## CaAg2O4 in I4_1/a, Pd-on-Ag substitution (Pd_{Ag}), on 1 of 8 sublattice sites
hybrid DFT (HSE06) results
substitution energy: -0.93 eV

## Sr2Mn4SiGe3 in Amm2
SevenNet-l3i5 (machine-learned potential) results
remark: doubtful: it relaxed to a cell whose proportions differ from the given one's by over 8%
volume: 18.9 Å³/atom

## MgSc2SnO6, film, in (10-10) orientation,, thickness: approx. 9 Å, indexing: ordered cell, substitution: In for outermost Sc
hybrid DFT (HSE06) results
calculated band gap: 2.13 eV

## PtPd2Te6 in P-3m1, Br-on-Te substitution (Br_{Te}) (site 2 of 3), on 1 of 24 sublattice sites
hybrid DFT (HSE06) results
density of states within about 0.4 eV of the Fermi level: 0.363 states/eV per atom

## RbF2 in I4/mmm
DFT (r2SCAN) results
lattice constant a: 3.893 Å
lattice constant c: 7.402 Å

## ordered Sc0.6Ga0.4N in Immm, (010) surface plane, 8.9 Å thick film
MS-PBEl results
ionization energy: 3.94 eV

## TaTe4 in P4/mcc
DFT (r2SCAN) results
formation energy: -0.28 eV/atom

## Pd7Ni5 in C2/m, (100) surface plane, 16.3 Å thick film
DFT (r2SCAN) results
net magnetic moment: 0.58 μB/atom

## HfZrCSi, film, in (110) orientation,, thickness: approx. 12 Å, indexing: ordered cell, substitution: Al for outermost Si
DFT-PBEsol results
mean distance to the nearest neighbour: 2.413 Å
height between the outermost atoms: 11.87 Å
distance from a replaced site to the nearest atom of the rest of the film: 2.670 Å

## BaZnAlSi2 in I-4m2
DFT (LDA) results
density of states within about 0.2 eV of the Fermi level: 0.411 states/eV per atom

## Pd4CuSn in C2/m, neutral Pd vacancy (next to 2 Cu, 7 Pd and 3 Sn), 36-atom cell, from the pure elements
hybrid DFT (HSE06) results
remark: doubtful: it includes the strain energy of another functional's geometry
formation energy: 1.25 eV

## Ba4IrCuZn2 in P-6m2
DFT (r2SCAN) results
calculated band gap: 0.00 eV

## As14Au2Te19 in P1, middle impurity pair
optB88-vdW results
remark: doubtful: it includes the strain energy of another functional's geometry
interaction energy of the pair (negative for attraction): -0.325 eV

## platinum digermanide (PtGe2) in Pnnm
BEEF-vdW results
density of states within about 0.4 eV of the Fermi level: 0.394 states/eV per atom

## Y3Sc2Sb3 in P63/mcm
DFT-PBEsol results
formation energy: -1.01 eV/atom

## RbTl4AgO2S in P4/mmm
hybrid DFT (HSE06) results
remark: doubtful: it includes the strain energy of another functional's geometry
energy of mixing from Rb5AgO2S and Tl5AgO2S in the P4/mmm structure: -1.620 meV/atom

## PtCu2Zn3 in P-3m1
DFT (r2SCAN) results
remark: doubtful
density of states within about 0.4 eV of the Fermi level: 0.271 states/eV per atom

## zinc aluminum selenide (ZnAl2Se4) in I-42m, (101) surface plane, 4.9 Å thick film
hybrid DFT (HSE06) results
surface energy: 0.42 J/m2

## RhPt4 in R-3m, Pd-on-Pt substitution (Pd_{Pt}) (next to 12 Pt), on 1 of 28 sublattice sites
r²SCAN+D3(BJ)-ATM results
density of states within about 0.4 eV of the Fermi level: 1.487 states/eV per atom

## Rb2MgCl2Br2 in I4/mmm, (100) surface plane, 7.5 Å thick film
HSEsol results
electron affinity: 1.73 eV

## CdBr2 in P63mc, sheet, 2 layers
HSE06+D3 results
calculated band gap: 4.32 eV
measured: bulk CdBr2 (R-3m): optical gap 4.96 eV (lowest exciton absorption band)

## La4CuZn in P4/mmm, Ni substituting for Cu, 1 in 4
optB88-vdW results
remark: doubtful: it includes the strain energy of another functional's geometry
substitution energy: 0.07 eV

## V13Cr3 in Amm2, neutral vanadium-on-Cr antisite defect (next to 1 Cr and 7 V), 32-atom supercell, Cr-rich conditions
DFT (LDA) results
remark: doubtful: it includes the strain energy of another functional's geometry
formation energy: 0.02 eV

## MnAuAg in I4mm, (110) surface plane, 4.7 Å thick film
DFT-PBEsol results
work function: 4.58 eV